DFT results

optB88-vdW predicts that cubic antiperovskite Ca3AuN (+2.4% uniaxial deformation along [001], cell otherwise fixed) has a density of states within about 0.2 eV of the Fermi level of 0.523 states/eV per atom, an energy relative to the unstrained cell of 4.381 meV/atom and a uniaxial stress, positive in tension of 2.587 GPa.
DFT-r2SCAN predicts that ScVO4 (Cmcm) has a calculated smallest direct gap of 3.455 eV. In the lab, ScVO4 (I41/amd) shows an optical gap of 3.49 eV (77 K, lowest band of the luminescence excitation spectrum).
HSEsol gives orthorhombic RhPt2Zn (#65) a bulk modulus of 261 GPa.
DFT-PBEsol gives triclinic TlTeS (#1) (+2.25% biaxial strain in (001), no Poisson relaxation) (remark: without LO-TO splitting) a highest zone-center phonon of 318 cm⁻¹.
HISS+SOC gives rhombohedral PbGe2Si7 (#160) a calculated band gap of 0.0 eV.
SOGGA gives cubic CrC (#225) (ε_biax = -0.8% in the (110) plane) a lowest optical phonon at the zone centre (negative if imaginary) of 494.9 cm⁻¹.
DFT-HSE06 gives orthorhombic Rb2PdSSe (#44) a calculated smallest direct gap of 2.644 eV.
r2SCAN+rVV10 predicts that Cd8S7Se (P3m1) has a volume of 25 Å³ per atom.
DFT-PBEsol gives rhombohedral Ni3O8 (#148) (remark: not the ground state) a lowest optical phonon at the zone centre (negative if imaginary) of 173.8 cm⁻¹.
SevenNet-l3i5 (machine-learned potential) predicts that hexagonal Mo2Ru3Ni (#187) (under +2.25% shear between [11-20] and [1-100]) has a lowest optical phonon at the zone centre (negative if imaginary) of 37.28 cm⁻¹.
r2SCAN+D4 predicts that tetragonal Mg2AgInS4 (#121) has a volume of 23 Å³ per atom.
DFT-HSE06 predicts that orthorhombic Ga3AlP2Sb2 (#25) (remark: doubtful) has an electron effective mass of 0.17 electron masses.
DFT-PBEsol gives rhombohedral Ba2GeAl (#160) a phonon-limited resistivity at 300 K of 64 μΩ cm.
DFT-PBEsol gives SrIn2I4 (C2/m) (at 4 GPa) a static dielectric constant of 26.
MACE-MPA-0 (machine-learned potential) predicts that In2Al3As4Sb (Cm) has a volume of 27 Å³ per atom.
DFT-HSE06 gives Ni2Ga2Al (P-3m1) (-1% biaxial strain in the (0001) plane) (remark: without LO-TO splitting) a highest zone-center phonon of 368 cm⁻¹.
DFT-HSE06 predicts that orthorhombic SrCaCdAsSb (#36) (under uniaxial strain of +1% in the [100] direction) has a calculated smallest direct gap of 1.207 eV, an energy relative to the unstrained cell of 0.699 meV/atom and a uniaxial stress, positive in tension of 0.755 GPa.
MACE-MPA-0 (machine-learned potential) predicts that K3Ta2NbO9 (P-3m1) has an elastic constant C44 of 126.6 GPa, a Poisson's ratio (Hill average) of 0.235, a longitudinal speed of sound in a polycrystal of 7.234 km/s, a transverse speed of sound in a polycrystal of 4.256 km/s and an elastic Debye temperature of 594.6 K.
DFT-r2SCAN gives TiCo3Zn2 (P4/mmm) (remark: without LO-TO splitting) a highest zone-center phonon of 309 cm⁻¹.
MS1 predicts that tetragonal NbSiAs (#129) has a volume of 16 Å³ per atom. As measured, it has a volume of 16.04 Å³/atom (diffraction).
GFN1-xTB (tight binding) predicts that tetragonal AlP (#136) (ε_biax = +0.5% in the (100) plane) has a volume of 23 Å³ per atom.
DFT-PBEsol predicts that L12 Ni3In (under uniaxial strain of +2% in the [110] direction) has a density of states within about 0.2 eV of the Fermi level of 1.046 states/eV per atom, a mean Fermi velocity of 2.284 10⁵ m/s, a spin polarisation near the Fermi level of -46.35 %, a largest spin moment on one atom of 0.260 μB, an energy relative to the unstrained cell of 2.883 meV/atom and a uniaxial stress, positive in tension of 3.487 GPa.
BKS (force field) predicts that beta-cristobalite SiO2 (#122) (remark: doubtful) has a volume of 17 Å³ per atom. As measured, SiO2 (P3121) has a volume of 12.58 Å³/atom (diffraction).
PET-OMat-S (machine-learned potential) gives tetragonal HfZrMoRh (#99) (under 3 GPa pressure) a volume of 18 Å³ per atom.
DFT-HSE06 predicts that cubic MgHf3As4 (#221) has a bulk modulus of 118 GPa.
DFT-r2SCAN predicts that LaLuNi6Cu4 (P6/mmm) has a volume of 14 Å³ per atom.
DFT-PBEsol gives Sc2Ti3N4 (P-3m1) (on the lattice of Sc2Hf3N4) a phonon-limited resistivity at 300 K of 89 μΩ cm.
DFT-HSE06 gives hexagonal LuCuSn (#186) a density of states within about 0.2 eV of the Fermi level of 0.106 states/eV per atom.
PET-OMAD-S (machine-learned potential) predicts that CdZn2SSe2 (I-4m2) has a bulk modulus of 62 GPa.
DFT-r2SCAN predicts that trigonal Na6OS2 (#164) has a formation energy of -1.2 eV per atom.
r2SCAN+D3(BJ) predicts that ScAs3Te6 (R3m) has a volume of 28 Å³ per atom.
DFT-HSE06 gives tetragonal SrC2 (#139) (ε_biax = +2.4% in the (110) plane) a calculated smallest direct gap of 3.767 eV, an energy relative to the unstrained cell of 9.050 meV/atom and a mean in-plane stress, positive in tension of 3.006 GPa.